First-principles data

When BiSiF6 [R32, no. 155] is calculated with r2SCAN+rVV10, the net magnetic moment is 0.00 μB per atom.
We ran r2SCAN, of the electrons alone, at long wavelengths on Th3N4 [R-3m] and found that its birefringence is 0.078 and its refractive index is 2.846.
We ran r²SCAN on RuCrP4 [P2/m, no. 10] and found that its largest atomic moment is 2.10 μB, its magnetisation is 0.00 T and its lead of parallel spins over the best other order is -168 meV per magnetic atom.
When Hg3Te2O4F4 [P-1, no. 2] is calculated with HSE06, of the electrons alone, at long wavelengths, the birefringence is 0.237 and the refractive index is 1.739.
When Zr2NaH6 [P-3m1, no. 164] is calculated with a learned potential, on a structure that the potential relaxed and DFT didn't, the volume by a learned potential, on a structure that it relaxed and DFT didn't is 9.40 Å³ per atom, the formation energy by a learned potential, on a structure that it relaxed and DFT didn't is -0.299 eV per atom and the energy above rivals by a learned potential, on a structure that it relaxed and DFT didn't is 164 meV per atom.
We ran r²SCAN on Hg3Yb [P63/mmc, no. 194] and found that its formation energy is -0.44 eV per atom.
When SnSiO4 [I41/a] is calculated with DD-r2SCANH with spin-orbit coupling, the computed band gap is 5.18 eV.
When Th2SbAsN2 [P-4m2, no. 115] is calculated with r2SCAN+rVV10, the volume is 22.1 Å³ per atom.
When TlCuBe2Te4 [I-42m] is calculated with r²SCAN, the computed band gap is 0.16 eV.
We ran HSE on SrSiF6 (strontium hexafluorosilicate) [Fm-3m, no. 225] and found that its computed band gap is 9.31 eV.
When Cu2HgF8 [I422] is calculated with r2SCAN with spin-orbit coupling, the Rashba coefficient of the valence edge in r2SCAN is 0.60 eV Å and the valley splitting of the valence edge in r2SCAN is 0.000 meV.
When RbSn2Cl5 [I4/mcm] is calculated with r2SCAN+rVV10, the highest vibration at Γ, without the longitudinal shift is 256 cm⁻¹, the strongest Raman line between 120 and 400 cm⁻¹ is 226 cm⁻¹, the scattering efficiency of the strongest Raman line between 120 and 400 cm⁻¹ is 503.4 10⁻⁹ per cm and steradian, the scattering efficiency of all the Raman lines between 120 and 400 cm⁻¹, longitudinal ones aside is 646.4 10⁻⁹ per cm and steradian and the share of the strongest Raman line between 120 and 400 cm⁻¹ in the spectrum's area is 35 %.
We ran the learned potential PET-MAD, at its own relaxed structure and not DFT's on Pt6ThNa4Ge6 [Im-3m, no. 229] and found that its volume in a learned potential, at its own relaxed structure is 19.11 Å³ per atom, its formation energy in a learned potential, at its own relaxed structures is -0.517 eV per atom and its energy above rivals in a learned potential, at its own relaxed structures is 153 meV per atom.
We ran r²SCAN on Cs2AuF [Pmmm] and found that its formation energy is -1.59 eV per atom.
We ran r²SCAN on PdMgSr [P4/nmm, no. 129] and found that its formation energy is -0.53 eV per atom.
We ran r2SCAN+rVV10 on Ca2N (dicalcium nitride) [R-3m, no. 166] and found that its least plasma energy over polarisations is 0.90 eV, its share of sunlight that a flat surface absorbs is 67 %, its plasmonic quality −ε1/ε2 at 633 nm is 0.00 and its reflectance at 633 nm is 17 %.
When SnAc2Cl2 [P-3m1, no. 164] is calculated with HSE, the computed least direct gap is 1.14 eV.
We ran r²SCAN on TaTiInO6 [Pna21, no. 33] and found that its volume is 11.5 Å³ per atom.
In experiments on Au3Cu (Pm-3m), the volume is 15.76 Å³/atom (diffraction). We ran r²SCAN on L12-ordered Au3Cu and found that its volume is 16.1 Å³ per atom.
When LiGeBr3 [R3c, no. 161] is calculated with HSE, the computed band gap is 3.52 eV.
When Rb3Au3P2 [R-3m] is calculated with r2SCAN+rVV10, the static dielectric constant is 11.4.
We ran r2SCAN+rVV10 on LiScTe2 [P-3m1] and found that its computed band gap is 0.76 eV.
We ran Boltzmann equation in PET-MAD, on a structure that the potential relaxed and DFT didn't on Nb4CaK2O8 [P21/m, no. 11] (temperature: 300) and found that its share of the lattice thermal conductivity that is tunnelling between modes at 300 K by the Boltzmann equation in a learned potential is 3 %, its share of the heat-carrying phonons' scattering that is by four-phonon collisions at 300 K by the Boltzmann equation in a learned potential is 6 % and its free path beyond which half of the heat is carried at 300 K by the Boltzmann equation in a learned potential is 41.0 nm.
We ran GGA-PBEsol on the (110) surface of Tc3ScC [Pm-3m, no. 221] and found that its surface energy is 2.64 J/m².